First-principles data

According to PBE0, a neutral selenium vacancy defect in HfSSe (space group P-3m1) (24-atom cell) (remark: doubtful: the moment doesn't fit the electron count, so bands are partly filled on this k-mesh) has a calculated widest band gap in the vicinity of the Fermi level of 0.449 eV, a calculated ε(lowest unoccupied) − ε(highest occupied) of 0.000 eV, a total spin moment per cell of 1.5 μB and a largest single-site spin moment (m_max) of 0.205 μB.
At the r²SCAN+rVV10 level, a neutral indium vacancy defect (site 3 of 4) in Sc3In4GaBAl3N12 (space group P3) (24-atom cell) (remark: doubtful) shows a calculated widest band gap in the vicinity of the Fermi level of 0.714 eV.
At the LDA level, GaAl3PAs3 (space group R3m) shows a calculated widest band gap in the vicinity of the Fermi level of 1.063 eV and a calculated ε(lowest unoccupied) − ε(highest occupied) of 1.063 eV.
According to PBE0, a carbon dopant on a nitrogen site (site 1 of 6) in indium aluminum nitride (In5AlN6) (space group P3m1) (1 in 18) (remark: doubtful: the moment doesn't fit the electron count, so bands are partly filled on this k-mesh) has a calculated widest band gap in the vicinity of the Fermi level of 0.240 eV, a calculated ε(lowest unoccupied) − ε(highest occupied) of 0.000 eV, a total spin moment per cell of 0.778 μB and a largest single-site spin moment (m_max) of 0.312 μB.
According to HSE06@PBE, Ge3SSeTe (space group P3m1) has a calculated widest band gap in the vicinity of the Fermi level of 0.486 eV and a calculated ε(lowest unoccupied) − ε(highest occupied) of 0.486 eV.
At the r²SCAN+D4 level, an antimony dopant on a selenium site (site 1 of 3) in Zn6S2Se3Te (space group P3m1) (1 in 9) (remark: doubtful) shows a calculated widest band gap in the vicinity of the Fermi level of 0.896 eV.
According to rVV10, Ta substituting for W (site 1 of 3) in W2Se3Te (space group Cm) (1 in 8) has a calculated widest band gap in the vicinity of the Fermi level of 0.761 eV and a calculated ε(lowest unoccupied) − ε(highest occupied) of 0.000 eV.
According to PBE, a tin dopant on an aluminum site (site 2 of 2) in ordered Ga0.5Al0.5N (space group P3m1) (1 in 8) has a calculated widest band gap in the vicinity of the Fermi level of 1.940 eV and a calculated ε(lowest unoccupied) − ε(highest occupied) of 0.000 eV.
According to r2SCAN, a sheet of TaNbWSe4S2 has a calculated widest band gap in the vicinity of the Fermi level of 1.292 eV and a calculated ε(lowest unoccupied) − ε(highest occupied) of 0.322 eV.
According to r²SCAN+rVV10, B6P5As (space group Cm) has a calculated widest band gap in the vicinity of the Fermi level of 1.327 eV and a calculated ε(lowest unoccupied) − ε(highest occupied) of 1.327 eV.
According to PBE0+D3(BJ), Hf3Ti3N4O6 (space group Amm2) has a calculated widest band gap in the vicinity of the Fermi level of 3.890 eV and a calculated ε(lowest unoccupied) − ε(highest occupied) of 3.890 eV.
According to HSE06, vacancy-ordered double perovskite Cs2PdI6 has a calculated widest band gap in the vicinity of the Fermi level of 0.383 eV and a calculated ε(lowest unoccupied) − ε(highest occupied) of 0.383 eV.
At the PBE level, a tin dopant on a titanium site in rhombohedral BTO (space group R3m) (1 in 7) shows a calculated widest band gap in the vicinity of the Fermi level of 2.653 eV and a calculated ε(lowest unoccupied) − ε(highest occupied) of 2.653 eV. Experimentally, undoped BaTiO3 (tetragonal, P4mm) has a band gap of 3.26 eV (298 K).
According to HSE06@PBE, a neutral germanium vacancy defect in hafnium germanate (space group C2/c) (24-atom cell) has a calculated widest band gap in the vicinity of the Fermi level of 3.414 eV, a calculated ε(lowest unoccupied) − ε(highest occupied) of 2.106 eV, a total spin moment per cell of 4 μB and a largest single-site spin moment (m_max) of 0.451 μB.
According to HSE06@PBE, a neutral oxygen vacancy defect (site 4 of 4) in hafnium tin oxide (HfSn3O8) (space group P2/m) (24-atom cell) has a calculated widest band gap in the vicinity of the Fermi level of 1.592 eV and a calculated ε(lowest unoccupied) − ε(highest occupied) of 1.592 eV.
At the r2SCAN level, C substituting for N in AgNO2 (space group Imm2) (1 in 8) shows a calculated widest band gap in the vicinity of the Fermi level of 0.442 eV and a calculated ε(lowest unoccupied) − ε(highest occupied) of 0.442 eV.
At the PBE+D3 level, a sulfur dopant on a selenium site (3-fold site) in Bi3Te2Se (space group P3m1) (12.5% S) shows a calculated widest band gap in the vicinity of the Fermi level of 0.248 eV and a calculated ε(lowest unoccupied) − ε(highest occupied) of 0.248 eV.
According to GFN1-xTB (tight binding), ordered Ge0.4Si0.6 (space group R-3m) has a calculated widest band gap in the vicinity of the Fermi level of 0.368 eV and a calculated ε(lowest unoccupied) − ε(highest occupied) of 0.368 eV.
According to HSE06, a cadmium dopant on an aluminum site (site 2 of 2) in aluminum gallium nitride (Al5GaN6) (space group P31m) (20% Cd) has a calculated widest band gap in the vicinity of the Fermi level of 3.016 eV, a calculated ε(lowest unoccupied) − ε(highest occupied) of 0.000 eV and a largest single-site spin moment (m_max) of 0.276 μB.
At the B3LYP level, Sb6SeTe8 (space group P1) (remark: doubtful: the step to a band edge, which was taken from another method's bands, may not hold here) shows a calculated widest band gap in the vicinity of the Fermi level of 0.713 eV and a calculated ε(lowest unoccupied) − ε(highest occupied) of 0.713 eV.
At the rev-vdW-DF2 level, a neutral tellurium vacancy defect (6-fold site) in PbGe2SeTe2 (space group P3m1) (24-atom cell) shows a calculated widest band gap in the vicinity of the Fermi level of 0.396 eV and a calculated ε(lowest unoccupied) − ε(highest occupied) of 0.396 eV.
According to HSE06@PBE, a neutral tellurium vacancy defect in BiSbSe2Te (space group R3m) (35-atom cell) has a calculated widest band gap in the vicinity of the Fermi level of 0.675 eV and a calculated ε(lowest unoccupied) − ε(highest occupied) of 0.675 eV. Experiment gives undoped BiSbSe2Te (alloy, R-3m) a band gap of 0.26 eV (5 K, onset of infrared transmittance).
According to PBE, a sheet of HfZrN2Cl2 has a calculated widest band gap in the vicinity of the Fermi level of 2.114 eV and a calculated ε(lowest unoccupied) − ε(highest occupied) of 2.114 eV.
According to RPBE, a neutral oxygen vacancy defect (next to 2 Zr) in PZT 50/50 (space group Pm) (30-atom cell) has a calculated widest band gap in the vicinity of the Fermi level of 1.373 eV and a calculated ε(lowest unoccupied) − ε(highest occupied) of 0.685 eV.